DFT results

Q: What does vdW-DF2 give for Sr3Mg2Ag2Bi4 (space group P-3m1) ((0001) in-plane biaxial strain of -2.4%)?
A: The strain energy is 10.01 meV atom⁻¹ and the direction-averaged in-plane stress σip (positive for tension) is -2.062 GPa.

Task: estimate the PBEsol+SOC result for NbSi2O6 (space group P-31m) (+1.5% uniaxial strain parallel to [0001]).
Answer: density of states within about 0.2 eV of the Fermi energy 0.603 states/eV per atom

Task: estimate the r²SCAN result for Pb3MgS4 (space group Cmmm).
Answer: enthalpy of formation -0.9 eV/atom

As measured, unstrained GeFe2O4 (Fd-3m) has a volume of 10.63 Å³/atom (diffraction).
Q: What does PBEsol give for brunogeierite (GeFe2O4) ((111) in-plane biaxial strain of -1%)?
A: The average volume per atom is 10 A^3/atom.

Task: estimate the rigid-ion Morse (force field) result for LiNbO3-type ZnTiO3 (space group R3c).
Answer: compression modulus 203 GPa

Task: estimate the HSE06 result for CdHg2S2Se (space group R3m) (-2.25% equibiaxial strain in (0001), other strain components zero).
Answer: calculated E_gap 0.7 eV

Task: estimate the PBEsol result for MgZn6Te7 (space group R3m) (+1.5% biaxial strain in the (11-20) plane).
Answer: average volume per atom 29 A^3/atom

Task: estimate the r²SCAN result for Sr2MgH6 (space group P-3m1).
Answer: average volume per atom 12 A^3/atom

Q: What does r²SCAN give for epsilon-In2S3 ([0001] axis strained by +1.5%, remaining dimensions unchanged)?
A: The electron band mass is 0.10 m₀.

Task: estimate the rSCAN result for MgLi2SnS4 (space group P-42m) (remark: doubtful).
Answer: electron band mass 0.32 m₀

Q: What does PET-OMAD-S (machine-learned potential) give for Zr2PdCu (space group P4/mmm) (+2% uniaxial strain parallel to [110]) (remark: doubtful: it relaxed to a cell whose proportions differ from the given one's by over 8%)?
A: The average volume per atom is 17 A^3/atom.

Q: What does MACE-MPA-0 (machine-learned potential) give for CaTiP2O8 (space group C2/m)?
A: The enthalpy of formation is -2.9 eV/atom.

Task: estimate the r²SCAN result for ordered Hf0.5Zr0.5B2 (space group P6/mmm) ((10-10) in-plane biaxial strain of -3%).
Answer: density of states within about 0.2 eV of the Fermi energy 0.096 states/eV per atom, strain energy 37.62 meV atom⁻¹ and direction-averaged in-plane stress σip (positive for tension) -21.04 GPa

Q: What does rVV10 give for C4H4N6S2 (space group C2/c) (at 8 GPa) (remark: without LO-TO splitting)?
A: The top zone-centre optical mode is 3193 cm^-1.

Task: estimate the PBEsol result for CaAgAs2 (space group P4/nmm).
Answer: average volume per atom 20 A^3/atom

Q: What does r²SCAN give for Hf4SnC3 (space group P63/mmc)?
A: The average volume per atom is 15 A^3/atom.

Task: estimate the r2SCAN+rVV10 result for Pb2Se3 (space group R-3c) ((0001) in-plane biaxial strain of -0.5%).
Answer: lattice constant a 7.272 Å, c-axis lattice parameter 19.87 Å, crystal density 7.130 g/cm^3, ⟨dNN⟩ 2.865 Å, shortest center-to-vertex distance in the Se coordination polyhedron 2.865 Å and longest Se–neighbour distance in the first coordination sphere 2.972 Å

Q: What does PBEsol give for CuGa2Te4 (space group P-42m)?
A: The frequency of the lowest Γ-point optical mode (negative values denote imaginary frequencies) is 55.17 cm^-1, the reflectivity at 589 nm is 32.69 %, the index of refraction n for 589 nm light is 3.411, the extinction coefficient at 589 nm is 0.901, the index of refraction n for 193 nm light is 1.460 and the extinction coefficient at 193 nm is 2.265.

Q: What does PBEsol give for In7GaP5Sb3 (space group R3m) (+1.5% biaxial strain in the (0001) plane, other dimensions held)?
A: The calculated E_gap is 0.0 eV.

Q: What does PBEsol give for Ba4MgAgSn4 (space group Cm) (shear strain of +4.5% between the [100] and [010] directions)?
A: The density of states within about 0.2 eV of the Fermi energy is 0.469 states/eV per atom, the strain energy is 4.357 meV atom⁻¹ and the shear stress component is 0.934 GPa.

Task: estimate the HSE06 result for MgAc2O4 (space group I4/mmm).
Answer: calculated Eg^dir 4.089 eV

In the lab, NaAlSiO4 (nepheline, P63) shows a formation enthalpy of -490.9 kcal/mol (298 K).
Q: What does SevenNet-l3i5 (machine-learned potential) give for NaAlSiO4 (space group C2)?
A: The enthalpy of formation is -2.7 eV/atom.

As measured, unstrained MgF2 (P42/mnm) has an optical gap of 11.8 eV (single crystal).
Task: estimate the HSE06@PBE result for rutile MgF2 (space group P42/mnm) (-3% biaxial strain in the (001) plane, other dimensions held).
Answer: calculated Eg^dir 9.841 eV

Q: What does ωB97X give for OsO4 (space group I-42m) (at 2 GPa)?
A: The calculated Eg^dir is 9.614 eV.